Within PBEsol, YNiC2 [Amm2] is found to have a volume per atom of 12 Å3/atom.

Within MACE-MPA-0 (machine-learned potential), shandite Ni₃Sn₂S₂ is found to have a volume per atom of 16 Å3/atom. Experiment gives it a volume of 16.19 Å³/atom (diffraction).

Within PET-OMat-S+D3(BJ) (machine-learned potential), Ge₃Si [P3m1, #156] (-1.5% biaxial strain in the (0001) plane) is found to have a volume per atom of 22 Å3/atom.

B₄AsN₃ [P4̄3m, #215] was studied in PBEsol, where its volume per atom equals 8 Å3/atom.

In₂SbAs [P4̄m2, #115] was studied in PBE, where its volume per atom equals 33 Å3/atom.

A15 V₃Sb was studied in PW91, where its volume per atom equals 15 Å3/atom. Measurements on V3Sb (Pm-3n) find a volume of 15.07 Å³/atom (diffraction).

Within MACE-MPA-0 (machine-learned potential), elemental silicon-II is found to have a volume per atom of 15 Å3/atom. In the lab, Si (Fd-3m) shows a volume of 20.02 Å³/atom (298 K, diffraction).

MoRuSi [F-43m] was studied in PET-OMAD-S (machine-learned potential), where its volume per atom equals 16 Å3/atom.

Within r²SCAN, L12 NbIr₃ is found to have a volume per atom of 15 Å3/atom. Measurements on it find a volume of 14.72 Å³/atom (diffraction).

AlBNP [R3m] was studied in LDA, where its volume per atom equals 11 Å3/atom.

AlBAs₂ [P4̄m2, #115] was studied in PBEsol (remark: doubtful), where its volume per atom equals 18 Å3/atom.

2H-metallic silver (at 4.5 GPa) was studied in r²SCAN, where its volume per atom equals 17 Å3/atom. In experiments on Ag (P63/mmc) at ambient pressure, the volume is 17.81 Å³/atom (diffraction).